DFT results

[r2SCAN] Hf2TiTaN (P4/mmm) (remark: without LO-TO splitting): highest optical phonon frequency at Γ = 569 cm^-1
[PET-OMat-S (machine-learned potential)] TaMoPtNi (Pmmm, no. 47) (remark: without LO-TO splitting): highest optical phonon frequency at Γ = 213 cm^-1
[r2SCAN] Cu2CaGeTe4 (I-42m, no. 121): lowest zone-center optical phonon frequency (negative if imaginary) = 27.86 cm^-1
[r2SCAN] ε-FeSi-type nickel monosilicide, -1.2% uniaxial strain along [111]: volume = 11.1 Å^3/atom [lab value: unstrained NiSi (Pnma): volume 12.10 Å³/atom (diffraction)]
[HSE06] Pd5Sn (C2/m, no. 12), +1.5% biaxial strain in the (010) plane: volume = 15.7 Å^3/atom
[PBEsol] Mo2RhAg (Pmmm, no. 47): bulk modulus B_0 = 237 GPa
[PBEsol+D3(BJ)] carbon dioxide (CO2) (R-3m, no. 166), at 3 GPa (remark: without LO-TO splitting): highest optical phonon frequency at Γ = 2312 cm^-1 [lab value: CO2 (alpha-CO2 (cubic), Pa-3): highest zone-centre phonon 2344 cm⁻¹ (film, 65 K, infrared transmission spectroscopy)]
[HSE06+D3(BJ)] SrZnAsI (R-3m): formation enthalpy = -1.30 eV atom⁻¹
[EAM (force field)] alpha-titanium, -1.2% biaxial strain in the (10-10) plane: lowest zone-center optical phonon frequency (negative if imaginary) = 143.5 cm^-1
[r2SCAN] Na3WO3F3 (R3, no. 146): volume = 13.2 Å^3/atom
[PBEsol] Cs2AgRhCl6 (P-3m1), +1% biaxial strain in the (10-10) plane: volume = 29.1 Å^3/atom
[optPBE-vdW] Y2Ga (I4/mmm, no. 139): formation enthalpy = -0.40 eV atom⁻¹
[HSE06+D3(BJ)] AsFCl2 (Cm, no. 8), at 6 GPa: theoretical E_g^dir = 4.452 eV
[MACE-MPA-0 (machine-learned potential)] NbAu2 (I4/mmm): bulk modulus B_0 = 162 GPa
[mBEEF] SnSi3 (Imm2, no. 44), +1.6% uniaxial strain along [001]: strain energy = 2.381 meV/atom, applied uniaxial stress (σ > 0 for tension) = 2.146 GPa
[r2SCAN] Cs2SrF4 (I4/mmm): theoretical electronic band gap = 6.49 eV
[HSE06] MgAg2Cu (I4/mmm, no. 139): formation enthalpy = -0.10 eV atom⁻¹
[HSE06] Ti2TaCu3 (Pmmm) (remark: doubtful: it relaxed to a cell whose proportions differ from the given one's by over 8%): volume = 14.5 Å^3/atom
[PET-OMAD-S (machine-learned potential)] BaMgBiF (P4/nmm, no. 129): bulk modulus B_0 = 36 GPa
[HSE06] RbNaH2I4 (I222): electron effective mass m* = 0.33 mₑ
[HSE06] ScY3Ga2N6 (P3m1, no. 156), on the lattice of ScIn3Ga2N6: theoretical electronic band gap = 2.55 eV
[PBEsol] BaMgAg2V2O8 (P-3, no. 147), +1.5% uniaxial strain along [1-100]: lowest zone-center optical phonon frequency (negative if imaginary) = 29.71 cm^-1
[PET-OMAD-S (machine-learned potential)] Al2CS (P-4m2, no. 115): G_VRH = 62.72 GPa, Hill Young's modulus E_H = 158.8 GPa, C11 = 235.8 GPa, C12 = 25.99 GPa, C13 = 79.93 GPa, C33 = 174.9 GPa
[LDA] Al3PAsSb (Imm2, no. 44): formation enthalpy = -0.37 eV atom⁻¹